Simulation summary

| compound | space group | case | method | calculated smallest valence-to-conduction band gap at the same k-point [eV] | experiment |
|---|---|---|---|---|---|
| ordered Hf₀.₂₅Zr₀.₇₅O₂ | Amm2 | +1% (010) biaxial strain, out-of-plane dimension fixed | rSCAN | 4.704 | - |
| WMoSe4 | - | sheet, +0.8% biaxial strain in its plane | GFN1-xTB (tight binding) | 1.541 | - |
| vacancy-ordered double perovskite Cs₂TeCl₆ | Fm3̄m | - | GLLB-SC | 4.354 | - |
| Mg₂SnSe₆O | - | free-standing 2D crystal | r2SCAN+D3(BJ) | 1.746 | - |
| Cs3LuCl3Br3 | R3m | at 1 GPa | PBE0@PBE | 6.474 | - |
| alpha-cristobalite SiO₂ | P4₁2₁2 | uniaxial ε_[110] = +2%, ε_⊥ = 0 | PBE | 6.678 | unstrained SiO2 (P42/mnm): optical gap 8.75 eV (single crystal, 290 K, optical absorption threshold) |
| Pb₂HfZrO₆ | P4/mmm | - | mBJ | 3.541 | - |
| Ca5As3H | P63/mcm | - | PBEsol | 0.451 | - |
| ordered In₀.₅Al₀.₅N | Pmn2₁ | at 6 GPa | HSE03 | 1.996 | In0.5Al0.5N (alloy, wurtzite, P63mc): optical gap 2.56 eV (film, sputtered on sapphire, degenerate n-type 10^20-10^21 cm-3, Burstein-Moss shifted) |
| BaSrSn₂S₆ | P6̄m2 | - | vdW-DF | 0.288 | - |
| GeSi5 | Cm | +2.4% biaxial strain in the (001) plane | PBEsol | 0.420 | - |
| B1 RbBr | - | - | PBE0 | 6.100 | band gap 7.2 eV |
| ReSSe | P1̄ | (001) plane strained biaxially by -2% | PBE+D3(BJ) | 1.373 | unstrained ReSSe (alloy, P-1): optical gap 1.39 eV (exciton peak in optical absorption) |
| ScCu₂AlO₄ | P3̄m1 | - | PBE0 | 4.541 | - |
| PbSiPSb | R3m | - | LAK | 1.592 | - |
| rocksalt PbSe | - | - | B3LYP | 1.026 | smallest direct gap 0.29 eV (rocksalt, 300 K) |
| InGaAlAs3 | Imm2 | -1.5% uniaxial strain along [010] | HSE06@PBE | 0.926 | - |
| 2H-CuAlO₂ | P6₃/mmc | - | PBEsol | 2.540 | - |
| antiperovskite Ca₃SnO | Pm3̄m | lattice parameters set to Ca₃PbO values | HSE06 | 0.463 | - |
| LaZrNO2 | Pmma | at 10 GPa | HSE06@PBE | 2.563 | LaZrNO2 (Pnma) at ambient pressure: band gap 2.8 eV |
| Ga3Al2AsSb4 | Cm | -2% biaxial strain in the (001) plane | rev-vdW-DF2 | 0.486 | - |
| GaBNP | P3m1 | at 5 GPa | HSE06 | 1.486 | - |
| Cd4SnSiO8 | P2/m | - | TPSS | 0.695 | - |
| BN | P6̄m2 | - | r2SCAN+rVV10 | 5.058 | BN (hexagonal (layered), P63/mmc): smallest direct gap 6.42 eV (film, 300 K, photocurrent excitation spectroscopy) |
| YNbO₄ | P2/c | (010) plane strained biaxially by +1% | HSE06@PBE | 5.768 | unstrained YNbO4 (C2/c): optical gap 4.1 eV (absorbance spectrum) |
| CdHgZn₂S₄ | P3m1 | - | HSE06@PBE | 1.594 | - |
| Ba₃SrTa₂O₉ | P6₃/mmc | - | SCAN | 4.383 | - |
| Ti₂Pd₂AlP | R3m | - | r2SCAN | 0.724 | - |
| ordered WSe₁.₅S₀.₅ | - | free-standing 2D crystal | HSE06@PBE | 2.076 | - |
| Li₆MgCl₈ | Fm3̄m | -2.25% (110) biaxial strain, out-of-plane dimension fixed | PBE+D3 | 6.430 | - |
| Sc₂GeSiO₇ | Cm | - | GW (G₀W₀@PBE) | 7.129 | - |
| InGa₂AlO₆ | R3 | (0001) plane strained biaxially by -4.5% | LDA | 2.989 | - |